First-principles data

Ca2Cu2PAs in P-6m2, under uniaxial strain of +0.8% in the [1-100] direction / r2SCAN / average volume per atom: 19.2 Å3/atom
copper titanium chloride (Cu2TiCl6) in R3 / r2SCAN+D3(BJ) / average volume per atom: 21.6 Å3/atom
MgNiCuSn intermetallic in F-43m / HSE03 / average volume per atom: 15.1 Å3/atom
Ca2N2S in C2/c, +0.8% uniaxial strain along [010] / SevenNet-l3i5 (machine-learned potential) / average volume per atom: 17.6 Å3/atom
spinel MgV2O4, under uniaxial strain of +1.6% in the [001] direction / r2SCAN (remark: not the ground state) / average volume per atom: 10.6 Å3/atom; vs expt.: unstrained MgV2O4 (Fd-3m): volume 10.66 Å³/atom (diffraction)
cadmium zinc selenide (Cd3ZnSe4) in Cm / r2SCAN / average volume per atom: 27.2 Å3/atom
W3Ta4Mo5 intermetallic in Imm2 / r2SCAN / average volume per atom: 16.4 Å3/atom
rubidium palladium fluoride (Rb2PdF5) in P4/mmm, at p = 5 GPa / r2SCAN / average volume per atom: 16.5 Å3/atom
InGeSb2 in R-3m / optB88-vdW / average volume per atom: 27.8 Å3/atom
tin mercury selenide (SnHg4Se5) in I-4 / PBEsol / average volume per atom: 30.3 Å3/atom
NiAu3 intermetallic in I4/mmm / HSE06 / average volume per atom: 15.8 Å3/atom
ScPtNiIn intermetallic in I-4m2 / MACE-MPA-0 (machine-learned potential) / average volume per atom: 16.9 Å3/atom